Simulation summary

At the PET-OMAD-S (machine-learned potential) level, S₂ScTa (space group No. 187) shows a formation energy of -1.1 eV/atom.
At the PET-OMAD-S+D3(BJ) (machine-learned potential) level, 1T-tin(IV) selenide (+2.4% biaxial (0001) strain at constant perpendicular cell length) shows a lowest optical phonon at the zone centre (negative if imaginary) of 139.7 cm⁻¹.
According to MS2, a sheet of GeC (+0.8% uniaxial strain along a shortest lattice vector) has an ionization energy of 4.9 eV.
According to PET-OMat-S (machine-learned potential), W6NiZn (space group Pm-3) has a volume of 15 Å³/atom.
According to DFT-PBE, BF₂Mg₂O₃Rb (space group No. 155) has a mean electron effective mass of 0.57 m_e.
According to EAM (force field), Co₅Fe₇Ni₂ (space group No. 10) (ε_[001] = -1%, uniaxial) has an energy relative to the unstrained cell of 0.254 meV/atom and a uniaxial stress, positive in tension of -0.728 GPa.
According to CHGNet 0.3.0+D3(BJ) (machine-learned potential), rocksalt silver(I) chloride has a volume of 21 Å³/atom. Measurements on it find a volume of 21.33 Å³/atom (diffraction).
According to CHGNet 0.3.0 (machine-learned potential), NiRu (space group No. 166) (biaxial ε∥ = +1.2%, (0001) plane) has an energy relative to the unstrained cell of 3.749 meV/atom and a mean in-plane stress, positive in tension of 3.960 GPa.
According to PET-OMAD-S (machine-learned potential), BaP₄Pd₄Sr (space group No. 12) has a volume of 18 Å³/atom.
At the DFT-PBE level, KLiO₆Ta₂ (space group No. 146) (biaxial ε∥ = +1.2%, (0001) plane) shows a mean electron effective mass of 0.67 m_e.
At the PBEsol+D3 level, AlGa₂N₃ (space group No. 8) (biaxial ε∥ = -4.5%, (100) plane) shows an energy relative to the unstrained cell of 55.06 meV/atom and a mean in-plane stress, positive in tension of -17.52 GPa.
At the DFT-PBEsol level, cubic ReO3 (space group Pm-3m) (-1% uniaxial strain along [001]) shows a mean Fermi velocity of 8.693 10⁵ m/s, an energy relative to the unstrained cell of 2.960 meV/atom and a uniaxial stress, positive in tension of -6.798 GPa.
At the DFT-PBEsol level, O₈TiV₃ (space group No. 12) (+1.5% shear, axes [100] and [010]) shows a mean distance to the nearest neighbour of 1.900 Å, a shortest distance from O to its first shell of neighbours of 1.887 Å and a longest distance from O to its first shell of neighbours of 1.965 Å.
At the DFT-PBE level, AlInP₂ (space group No. 156) (biaxial ε∥ = -0.5%, (0001) plane) (remark: without LO-TO splitting) shows a highest zone-center phonon frequency of 424 cm-1.
According to PET-MAD-S 1.6 (machine-learned potential), Nb₂Ru₉Ta (space group No. 123) (remark: without LO-TO splitting) has a highest zone-center phonon frequency of 213 cm-1.
According to Stillinger-Weber (force field), a freestanding sheet of tungsten disulphide (WS₂) has a mean in-plane Young's modulus of the sheet of 123.2 N/m.
At the MACE-MPA-0 (machine-learned potential) level, Au₃Cu₃Sn₂ (space group No. 187) (+1.6% biaxial (101̄0) strain at constant perpendicular cell length) shows an energy relative to the unstrained cell of 5.272 meV/atom and a mean in-plane stress, positive in tension of 2.856 GPa.
At the DFT-r2SCAN level, half-Heusler magnesium silver antimonide (remark: without LO-TO splitting) shows a highest zone-center phonon frequency of 171 cm-1.
According to DFT (LDA), CrHf₄N₆Nb (space group No. 164) has a density of states within about 0.4 eV of the Fermi level of 0.341 states/eV per atom, a spin polarisation near the Fermi level of -7.09 % and a largest spin moment on one atom of 1.696 μB.
According to DFT-r2SCAN, Nb₂Si₈TaZr (space group No. 21) (biaxial ε∥ = +2.4%, (001) plane) has a density of states within about 0.4 eV of the Fermi level of 0.294 states/eV per atom, an energy relative to the unstrained cell of 23.50 meV/atom and a mean in-plane stress, positive in tension of 10.01 GPa.
According to PBE+D3(BJ), GaIn₃Se₄ (space group No. 156) has a formation energy of -0.5 eV/atom.
According to DFT-PBEsol, a freestanding sheet of Se₂SiTa₂ has a density of states within about 0.2 eV of the Fermi level of 0.330 states/eV per atom and a mean in-plane Young's modulus of the sheet of 119.5 N/m.
At the PBE+U level, SrCaSn2O6 (space group Imm2) (remark: doubtful) shows a hole mass (harmonic mean over directions) of 2.132 m_e.
At the DFT-PBE level, N₈Nb₅Ta₃ (space group No. 44) (ε_[001] = -1.2%, uniaxial) shows a density of states within about 0.4 eV of the Fermi level of 0.188 states/eV per atom, an energy relative to the unstrained cell of 2.552 meV/atom and a uniaxial stress, positive in tension of -6.301 GPa.
According to DFT-PBE, Ba₄KOP₃ (space group No. 140) has a density of 4.295 g/cm³, a mean distance to the nearest neighbour of 2.677 Å, a lattice constant a of 8.262 Å, a lattice constant c of 15.80 Å and a mean distance from the P site to its first shell of neighbours of 3.545 Å.
At the DFT-PBE level, InS₂SbTe (space group No. 44) shows a volume of 34 Å³/atom.
According to DFT-HSE06, Cl₄CuIn (space group No. 65) (under an applied pressure of 6 GPa) has a calculated band gap of 1.8 eV.
According to DFT-PBE, Si3Ge2C3 (space group Cmm2) (+1.5% biaxial strain in the (001) plane) (remark: doubtful: the gap is so narrow that the bands may be crossed or inverted) has a calculated smallest direct gap of 0.109 eV.
According to DFT-PBE, AlBi₂FeO₆ (space group No. 146) (ε_[11̄00] = +1.2%, uniaxial) (remark: not the ground state) has a volume of 12 Å³/atom.
At the DFT-r2SCAN level, Hf3Al3C5 (space group P63/mmc) (+2% biaxial strain in the (10-10) plane, other dimensions held) shows a density of states within about 0.4 eV of the Fermi level of 0.078 states/eV per atom, an energy relative to the unstrained cell of 14.64 meV/atom and a mean in-plane stress, positive in tension of 9.562 GPa.
At the PET-OMat-S (machine-learned potential) level, NiPdPt₂Si₄ (space group No. 6) (remark: without LO-TO splitting) shows a highest zone-center phonon frequency of 418 cm-1.
At the DFT-PBE level, PtSi (space group Fm-3m) shows a density of states within about 0.2 eV of the Fermi level of 0.429 states/eV per atom, a mean Fermi velocity of 9.271 10⁵ m/s, a shear modulus (Hill average) of 26.81 GPa, a Young's modulus (Hill average) of 76.30 GPa, an energy relative to the Pnma structure of 338.0 meV/atom and a Poisson's ratio (Hill average) of 0.423.